Computed values

| compound | space group | system | theory | cell volume per atom [Å³ per atom] | expt. |
|---|---|---|---|---|---|
| monoclinic MgCa<sub>2</sub>N<sub>2</sub> | C2/m, #12 | - | HSE | 17.5 | - |
| rhombohedral Al<sub>3</sub>ScN<sub>4</sub> | R3m, #160 | - | PET-MAD-S 1.6+D3(BJ) (machine-learned potential) | 11.3 | - |
| SiSe2 | P-3m1 | - | PET-OMat-S+D3(BJ) (machine-learned potential) | 21.4 | SiSe2 (Ibam): volume = 28.28 Å³/atom (diffraction) |
| Al2B3N5 | Imm2 | -1% biaxial strain in the (001) plane | r²SCAN | 7.5 | - |
| Ba2TiPdO6 | Fm-3m | - | PET-OMat-S+D3(BJ) (machine-learned potential) | 13.0 | - |
| Sn2CAs4 | Aea2 | - | PET-OMat-S (machine-learned potential) | 28.6 | - |
| trigonal In<sub>4</sub>P<sub>2</sub>AsSb | P3m1, #156 | - | CAM-B3LYP | 28.2 | - |
| trigonal IrTlTe<sub>2</sub> | P-3m1, #164 | - | GGA-PBEsol | 26.8 | - |
| rhombohedral Sc<sub>2</sub>SiGeSe<sub>6</sub> | R3, #146 | - | LDA | 23.2 | - |
| Ba3CaSbTe2Cl | Immm | - | GGA-PBEsol | 37.9 | - |
| HfPd5 | Cmmm | - | r²SCAN | 15.6 | - |
| trigonal InHfTaC | P-3m1, #164 | - | MS-PBEl | 16.4 | - |
| monoclinic Ga<sub>2</sub>SbSe | C2/m, #12 | - | GGA-PBEsol | 21.6 | - |
| tetragonal CoLaP | I4<sub>1</sub>md, #109 | under biaxial strain of +0.8% in the (001) plane | HSE | 18.7 | - |
| tetragonal Pd<sub>3</sub>NbMg<sub>2</sub> | P4/mmm, #123 | - | HSE | 15.7 | - |
| cubic PtRhSi | F-43m, #216 | - | revTPSS | 14.7 | - |
| orthorhombic NbTiB<sub>4</sub> | Pmma, #51 | superlattice with a 2 + 2 repeat | optPBE-vdW | 9.0 | - |
| monoclinic Ag<sub>2</sub>Au<sub>2</sub>Ca<sub>2</sub>SiGe<sub>3</sub> | C2, #5 | - | r²SCAN | 19.9 | - |
| orthorhombic NiRuLaCa | Amm2, #38 | - | PET-OMat-S (machine-learned potential) | 23.5 | - |
| Zn2HgTe3 | I212121 | - | r²SCAN | 27.7 | - |
| TaNbAs4 | Cm | -1.5% uniaxial strain along [001] | GGA-PBEsol | 17.5 | - |
| Sn2ZrSe6 | R-3 | -2.4% biaxial strain in the (0001) plane | HSE06+D3(BJ) | 24.0 | - |
| 1T-NbTe<sub>2</sub> | - | external pressure of 1 GPa | BEEF-vdW | 27.3 | NbTe2 (C2/m) at ambient pressure: volume = 26.20 Å³/atom (diffraction) |
| LaZnAl | Imm2 | - | GGA-PBEsol | 22.1 | - |